DFT results

DFT-r2SCAN run on Na5O6Re (C2/m, No. 12) finished: formation energy = -1.9 eV/atom
DFT-r2SCAN run on rock-salt indium monoarsenide (Fm-3m, No. 225) finished: formation energy = -0.1 eV/atom; vs measured: InAs (F-43m): formation enthalpy -58.6 kJ/mol (298 K)
DFT-r2SCAN run on Cu2H3KO10Se2 (C2/m, No. 12) finished: formation energy = -1.0 eV/atom
DFT-r2SCAN run on fergusonite ytterbium orthoniobate finished: formation energy = -3.3 eV/atom
r²SCAN+rVV10 run on Ba3Sc2S6 (I4/mmm) finished: formation energy = -2.4 eV/atom
r²SCAN+rVV10 run on Ag2CuSbSe4 (I-42m) finished: formation energy = -0.1 eV/atom
DFT-r2SCAN run on O9P2Sr2Ti (Cc, No. 9) finished: formation energy = -3.1 eV/atom
DFT-r2SCAN run on AgS4ScSn (Imma, No. 74) finished: formation energy = -1.0 eV/atom
DFT-r2SCAN run on gallium orthoniobate (Pnc2, No. 30) finished: formation energy = -2.5 eV/atom
DFT-r2SCAN run on ClMoNa3O4 (P4/nmm, No. 129) finished: formation energy = -2.2 eV/atom
r²SCAN+rVV10 run on CsCu2ICl2 (P21/m) finished: formation energy = -1.1 eV/atom
DFT-r2SCAN run on O8Te3Zn2 (C2/c, No. 15) finished: formation energy = -1.3 eV/atom; vs measured: formation enthalpy -1722 kJ/mol (powder, 298.15 K, acid-solution calorimetry in 5 N HCl)
DFT-r2SCAN run on pyrite copper ditelluride finished: formation energy = 0.0 eV/atom
DFT-r2SCAN run on AlO6Y3 (R-3, No. 148) finished: formation energy = -3.7 eV/atom
r²SCAN+rVV10 run on Ga2Mg2S2Se3 (P-3m1, No. 164) finished: formation energy = -1.1 eV/atom
DFT-r2SCAN run on CoS4V2 (C2/m, No. 12) finished: formation energy = -1.0 eV/atom